Simulation summary

compound & symmetry & case & functional & remark & result & experiment \\
\hline
4H-SnS2 & P63mc & sheet, 3 layers & HSE06@PBE & - & ionization energy 7.25 eV & SnS2 (P-3m1): ionisation energy = 6.44 eV (single crystal, 300 K, slight surface contamination, possible band bending, XPS) \\
yttrium orthoaluminate (YAlO$_3$) & R$\bar{3}$c & (11$\bar{2}$0) slab, film 5.3 angstroms in thickness & DFT (PBEsol) & - & electron affinity 2.34 eV & - \\
nickel monosilicide (NiSi) & - & (001)-cut slab, thickness ≈ 8 Å, Al substituted for the outermost Si & DFT (PBE) & - & workfunction 3.99 eV & - \\
boron nitride (BN) & Fmm2 & nanosheet, 2 layers thick & HSE06@PBE & - & calculated E$_{gap}$ 5.45 eV & BN (hexagonal, P63/mmc): band gap = 5.9 eV (monolayer, 298 K, approximate value) \\
aluminum antimonide (AlSb) & F$\bar{4}$3m & (110) slab, film 13.2 angstroms in thickness & r2SCAN meta-GGA & - & ⟨d$_{NN}$⟩ 2.663 Å; slab thickness between the outermost nuclei 11.46 Å; min. internuclear distance 2.644 Å & - \\
WMoTe$_4$ & P$\bar{6}$m2 & Fe$_{Mo}$, on 1 of 4 sublattice sites & vdW-DF-C09 & - & calculated energy of the lowest unoccupied state relative to the highest occupied state 0.000 eV & - \\
In8Ga2PNAs8 & C2 & - & MACE-MPA-0+D3(BJ) (machine-learned potential) & - & ΔH$_f$ -0.14 eV/atom & - \\
WMoS$_4$ & Pmma & nanosheet, 1L & PET-OMAD-S+D3(BJ) (machine-learned potential) & - & cleavage energy 0.89 J/m^2 & - \\
Mg$_2$SeS & P4/mmm & - & CHGNet 0.3.0 (machine-learned potential) & - & volume per atom 19.3 Å³ per atom & - \\
Cu2Cd Laves phase & P63/mmc & - & r2SCAN meta-GGA & - & electronic density of states near the Fermi level (within about 0.4 eV) 0.340 states/eV per atom & - \\
Al$_4$GeO$_8$ (001) surface & C2/m & film 7.6 angstroms in thickness & r2SCAN meta-GGA & - & ionization energy 6.87 eV & - \\
LuLaTe$_6$ & - & Se$_{Te}$ (next to 1 La and 4 Lu) in a sheet, with 16.7% selenium and +2.4% equibiaxial strain in the sheet plane & DFT (PBEsol) & - & lattice parameter a 4.410 Å; out-of-plane distance between the outermost atoms 8.749 Å; average distance from the impurity site to the 5 nearest atoms 3.173 Å; ΔA$_{atom}$/A$_{atom}$ 0.000 % & - \\
TiNb$_3$C$_4$ & Pm$\bar{3}$m & - & DFT (PBE) & doubtful: it includes the strain energy of another functional's geometry & enthalpy of mixing ΔH$_{mix}$ from the Fm$\bar{3}$m end members TiC and NbC -18.28 meV atom⁻¹ & - \\
Cu3Sn & P63/mmc & neutral Sn vacancy, 24-atom cell & DFT (PBEsol) & - & electronic density of states near the Fermi level (within about 0.4 eV) 0.293 states/eV per atom & - \\
orthorhombic PtSi & Pnma & (001) surface, 6.0 Å film & DFT (PBE) & - & surface energy per unit area 1.41 J/m^2 & - \\
W$_3$MoS$_8$ & Cm & nanosheet, 2 layers thick & PBE+D3(BJ) & - & ⟨d$_{NN}$⟩ 2.406 Å; out-of-plane distance between the outermost atoms 9.202 Å; mean spacing of neighbouring layers 6.056 Å & - \\
Al2Cl3F3 & Fmmm & - & r2SCAN meta-GGA & doubtful & direction-averaged hole mass m$_h$ (harmonic mean) 0.952 m_0 & - \\
NaBi & - & (110)-cut slab, t$_{film}$ ≈ 14 Å, surface ∥ parent {100}_cubic & DFT-LDA & - & workfunction 3.35 eV & - \\
bismuth arsenide (BiAs) & C2/m & (100) slab, film 3.6 angstroms in thickness & DFT (PBEsol) & - & ⟨d$_{NN}$⟩ 2.728 Å; slab thickness between the outermost nuclei 1.643 Å; min. internuclear distance 2.645 Å & - \\
tetrapalladium sulfide (Pd$_4$S) & P$\bar{4}$2$_1$c & (001) slab, film 11.1 angstroms in thickness & rev-vdW-DF2 & - & workfunction 4.70 eV & - \\
orthorhombic barium chloride (010) surface & Pnma & film 9.4 angstroms in thickness & DFT (PBE) & - & ⟨d$_{NN}$⟩ 3.070 Å; slab thickness between the outermost nuclei 8.271 Å; min. internuclear distance 3.041 Å & - \\
iridium oxide (IrO$_2$) & - & (100)-cut slab, thickness ≈ 11 Å, Se substituted for the outermost O & DFT (PBEsol) & - & workfunction 4.97 eV & - \\
PbO-type iron telluride & - & - & rev-vdW-DF2 & - & lattice parameter a 3.619 Å; unit cell dimension c 6.456 Å & a = 3.82, c = 6.29 Å (295 K, powder X-ray diffraction) \\
tantalum diselenide (TaSe$_2$) & - & nanosheet & PW91 & doubtful & electronic density of states near the Fermi level (within about 0.4 eV) 0.650 states/eV per atom & - \\
orthorhombic chromium monoboride (001) surface & - & film 11.6 angstroms in thickness & r2SCAN meta-GGA & - & calculated E$_{gap}$ 0.00 eV & bulk CrB (orthorhombic, Bf type, Cmcm): band gap = 0 eV (metallic, no gap) \\
HfZr3Si4S4 & I4mm & - & DFT (PBE) & - & Γ-point frequency of the computational cell's topmost phonon branch 401.3 1/cm; enthalpy of mixing ΔH$_{mix}$ from the P4/nmm end members ZrSiS and HfSiS -0.040 meV atom⁻¹ & - \\
SnSiO$_4$ & Cmmm & - & DFT-LDA & - & lattice parameter a 6.222 Å; cell parameter along the b axis 6.378 Å; unit cell dimension c 2.934 Å & - \\
schafarzikite-type NiSb$_2$O$_4$ & - & O$_{i}$ (q = 0), 28-atom supercell, elemental reference states & DFT-LDA & not the ground state; doubtful: it includes the strain energy of another functional's geometry & energy of formation -0.44 eV & - \\
Mg$_2$ScGa$_3$O$_8$ & Cm & Al$_{Ga}$ (site 3 of 3), on 1 of 6 sublattice sites & DFT (PBE) & - & lattice parameter a 17.02 Å; cell parameter along the b axis 3.270 Å; unit cell dimension c 5.665 Å; average distance from the impurity site to the 5 nearest atoms 1.865 Å; relative change in volume per atom -1.317 % & - \\
Na2SbPN4 & I-4 & - & PET-MAD-S 1.6 (machine-learned potential) & - & ΔH$_f$ -0.37 eV/atom & - \\
ZrTaC2 & R-3m & - & DFT (PBE) & - & electronic density of states near the Fermi level (within about 0.2 eV) 0.275 states/eV per atom; average v$_F$ 7.457 10⁵ m/s & - \\
ZrTiSi$_2$ & Pmc2$_1$ & - & PET-OMat-S (machine-learned potential) & - & volume per atom 16.5 Å³ per atom & - \\